[r2SCAN meta-GGA] LiCuS in P4/nmm (remark: without LO-TO splitting): highest Γ-point phonon frequency = 357 cm⁻¹
[r2SCAN meta-GGA] Y2BeO4 in Pnma (remark: without LO-TO splitting): highest Γ-point phonon frequency = 1082 cm⁻¹
[r2SCAN+rVV10] LiSbO2 in C2/c (remark: without LO-TO splitting): highest Γ-point phonon frequency = 614 cm⁻¹
[r2SCAN meta-GGA] AgGaGeSe4 in I-4 (remark: without LO-TO splitting): highest Γ-point phonon frequency = 274 cm⁻¹
[r2SCAN meta-GGA] TlAuHfTe3 in P21/m (remark: without LO-TO splitting): highest Γ-point phonon frequency = 172 cm⁻¹
[r2SCAN meta-GGA] LaPaO4 in P4/mmm (remark: without LO-TO splitting): highest Γ-point phonon frequency = 612 cm⁻¹
[r2SCAN+rVV10] β-eucryptite (LiAlSiO4) in P6422 (remark: without LO-TO splitting): highest Γ-point phonon frequency = 1112 cm⁻¹
[r2SCAN+rVV10] ordered K0.5Li1.5Se in C2/m (remark: without LO-TO splitting): highest Γ-point phonon frequency = 506 cm⁻¹
[r2SCAN+rVV10] Po2O3(CO3) in Cmc21 (remark: without LO-TO splitting): highest Γ-point phonon frequency = 1515 cm⁻¹
[r2SCAN meta-GGA] NaDyTi2O6 in Pmn21 (remark: without LO-TO splitting): highest Γ-point phonon frequency = 807 cm⁻¹
[r2SCAN meta-GGA] CsLiCaS2 in I-4m2 (remark: without LO-TO splitting): highest Γ-point phonon frequency = 331 cm⁻¹
[r2SCAN meta-GGA] Cs2LaYS4 in R-3m (remark: without LO-TO splitting): highest Γ-point phonon frequency = 287 cm⁻¹
[r2SCAN+rVV10] palladium selenite in P21/m (remark: without LO-TO splitting): highest Γ-point phonon frequency = 780 cm⁻¹
[r2SCAN meta-GGA] Ga6Ge2SiS3 in I-42d (remark: without LO-TO splitting): highest Γ-point phonon frequency = 401 cm⁻¹
[HSE06 hybrid DFT] PbLaO2Br in Cmcm (remark: without LO-TO splitting): highest Γ-point phonon frequency = 537 cm⁻¹
[r2SCAN+rVV10] orthorhombic barium iodide in Pnma (remark: without LO-TO splitting): highest Γ-point phonon frequency = 111 cm⁻¹
[r2SCAN meta-GGA] germanium diarsenide in Pnma (remark: without LO-TO splitting): highest Γ-point phonon frequency = 281 cm⁻¹
[r2SCAN meta-GGA] magnesium sulfate in I41/amd (remark: without LO-TO splitting): highest Γ-point phonon frequency = 1174 cm⁻¹; vs measured: MgSO4 (Pnma): highest zone-centre phonon = 1256 cm⁻¹ (powder, Raman spectroscopy)
[r2SCAN meta-GGA] Rb2Th2P3F in R-3m (remark: without LO-TO splitting): highest Γ-point phonon frequency = 283 cm⁻¹
[r2SCAN+rVV10] anti-Ruddlesden-Popper Sr4Sb2O in I4/mmm (remark: without LO-TO splitting): highest Γ-point phonon frequency = 308 cm⁻¹
[r2SCAN+rVV10] PbICl in C2/m (remark: without LO-TO splitting): highest Γ-point phonon frequency = 179 cm⁻¹
[r2SCAN+rVV10] LuCl3 in Fm-3m (remark: without LO-TO splitting): highest Γ-point phonon frequency = 277 cm⁻¹
[r2SCAN meta-GGA] KCu3Te2 in C2/m (remark: without LO-TO splitting): highest Γ-point phonon frequency = 214 cm⁻¹
[r2SCAN meta-GGA] AgAuBr4 in I4/mcm (remark: without LO-TO splitting): highest Γ-point phonon frequency = 225 cm⁻¹